First-principles data

SbXe8I7F56 [I4, tetragonal] by HISS => band gap calculated with HISS 5.31 eV
ZnCN2 [I-42d, tetragonal] by HISS => band gap calculated with HISS 5.55 eV, computed Eg^dir − Eg (HISS) 0.41 eV; vs observed: band gap = 4.32 eV (indirect gap)
monoclinic NaSbS2 by HISS => band gap calculated with HISS 1.77 eV, computed Eg^dir − Eg (HISS) 0.00 eV; vs observed: band gap = 1.73 eV (monoclinic, powder, 300 K, UV-Vis diffuse reflectance)
ordered Mg0.2Zn0.8O [P3m1, trigonal] by HISS => band gap calculated with HISS 3.62 eV, computed Eg^dir − Eg (HISS) 0.00 eV; vs observed: Mg0.2Zn0.8O (wurtzite, P63mc): band gap = 3.58 eV (film, 300 K, UV-Vis transmittance and reflectance)
stannite CuZn2InS4 [I-42m] by HISS => band gap calculated with HISS 2.58 eV, computed Eg^dir − Eg (HISS) 0.00 eV
spinel Lu2CdSe4 by HISS => band gap calculated with HISS 1.92 eV, computed Eg^dir − Eg (HISS) 0.00 eV
Sc4C3 [I-43d] by HISS => band gap calculated with HISS 1.37 eV, computed Eg^dir − Eg (HISS) 0.00 eV
SnXe7I8F56 [C2/m, monoclinic] by HISS => band gap calculated with HISS 4.23 eV
Ag2SiO3 [P212121, orthorhombic] by HISS => band gap calculated with HISS 2.80 eV, computed Eg^dir − Eg (HISS) 0.00 eV
ZnGa2O4 spinel by HISS => band gap calculated with HISS 5.43 eV, computed Eg^dir − Eg (HISS) 0.23 eV
Ag2HgO2 [P43212, tetragonal] by HISS => band gap calculated with HISS 1.92 eV, computed Eg^dir − Eg (HISS) 0.00 eV
rhombohedral Al4C3 by HISS => band gap calculated with HISS 2.60 eV, computed Eg^dir − Eg (HISS) 0.79 eV; vs observed: band gap = 3.0 eV (approximate value)
CaCdSe2 [P-4m2] by HISS => band gap calculated with HISS 2.93 eV, computed Eg^dir − Eg (HISS) 0.06 eV
trirutile ZnSb2O6 by HISS => band gap calculated with HISS 3.86 eV, computed Eg^dir − Eg (HISS) 0.11 eV; vs observed: band gap = 3.35 eV (powder, UV-vis diffuse reflectance)
CuMg2GaS4 [I-42m] by HISS => band gap calculated with HISS 3.54 eV, computed Eg^dir − Eg (HISS) 0.00 eV
Lu2CdS4 thiospinel by HISS => band gap calculated with HISS 2.64 eV, computed Eg^dir − Eg (HISS) 0.00 eV; vs observed: band gap = 2.5 eV (powder, 300 K, optical)